Simulation summary

ordered In$_{0.6}$Al$_{0.4}$As (C2/m, No. 12), neutral V$_{\mathrm{As}}$ center (site 1 of 3), 30 atoms per supercell, pure elements as reference / LDA (remark: doubtful: it includes the strain energy of another functional's geometry) / formation energy 0.25 eV
IrCo4 (I4/mmm) / PET-OMat-S (machine-learned potential) / average volume per atom 11.7 Å³ per atom
AuAlSe$_2$ (I$\bar{4}$2d, No. 122) / CAM-B3LYP / theoretical energy band gap 3.76 eV
FeAlO$_4$ (I4$_1$md, No. 109), neutral V$_{\mathrm{O}}$ center (next to 2 Al and 1 Fe), 36-site supercell / r2SCAN+rVV10 (remark: not the ground state) / cell spin magnetic moment 18 Bohr magnetons / maximum spin magnetic moment on a single atom 2.962 Bohr magnetons
(001)-oriented Zr$_5$Se$_4$ surface (I4/m, No. 87), 5.4 Å thick film / PET-MAD-S 1.6 (machine-learned potential) / surface energy σ 1.27 J/m^2
B11 TiAg (P4/nmm, No. 129), Sb$_{\mathrm{Ti}}$ center, 1 out of 16 / r2SCAN+D3(BJ)-ATM / density of states N(E) averaged over approximately E$_F$ ± 0.4 eV 0.563 states/eV per atom
BaYAgSSe$_2$ (Cmcm, No. 63), Sb$_{\mathrm{Se}}$ center, 1 out of 12 / HSE (remark: doubtful) / theoretical largest energy gap near the Fermi level 1.119 eV / cell spin magnetic moment 1 Bohr magnetons / maximum spin magnetic moment on a single atom 0.299 Bohr magnetons
NiAl2, (100) film, about 8 Å thick ({100} on the underlying tetragonal axes), with Ga for the outermost Al / GGA-PBEsol / theoretical energy band gap 0.00 eV
Sn$_3$Te$_4$ (R$\bar{3}$m, No. 166), Bi$_{\mathrm{Sn}}$ center (site 2 of 2), 1 out of 12 / HSE / density of states N(E) averaged over approximately E$_F$ ± 0.4 eV 0.421 states/eV per atom
Ti$_4$WC$_4$N (R$\bar{3}$m, No. 166), neutral N$_{\mathrm{C}}$ center (next to 3 Ti and 3 W), 40-site supercell / GGA-PBEsol / density of states N(E) averaged over approximately E$_F$ ± 0.4 eV 0.284 states/eV per atom
La$_2$Zn$_6$Ge$_3$ (P$\bar{6}$2m, No. 189) / MACE-MPA-0 (machine-learned potential) / average volume per atom 19.7 Å³ per atom [measured: volume = 19.41 Å³/atom (diffraction)]
Ba2PbB6O12 (R-3), Rb substituting for Ba, 1 in 4 / MACE-MPA-0+D3(BJ) (machine-learned potential) / energy of substitution 3.44 eV
Ca2Pd3Sb (P63/mmc) / GGA-PBEsol / density of states N(E) averaged over approximately E$_F$ ± 0.4 eV 0.483 states/eV per atom / Hill shear modulus 41.61 GPa / polycrystalline Young's modulus (Hill) 109.4 GPa / C$_{11}$ 162.2 GPa / C$_{12}$ 59.11 GPa / C$_{13}$ 65.67 GPa
FrYO$_2$ (P6$_3$/mmc, No. 194) / GGA-PBEsol (remark: without LO-TO splitting) / maximum zone-center phonon frequency (no LO-TO splitting) 477 1/cm
MnCr2TaO8 (Cmmm) / LDA (remark: not the ground state; doubtful: it includes the strain energy of another functional's geometry) / E$_{form}$ -2.50 eV per atom
GaAlBN$_3$ (Cmc2$_1$, No. 36), neutral N$_{\mathrm{i}}$ center, 24-site supercell / LDA / cell spin magnetic moment 1 Bohr magnetons / maximum spin magnetic moment on a single atom 0.263 Bohr magnetons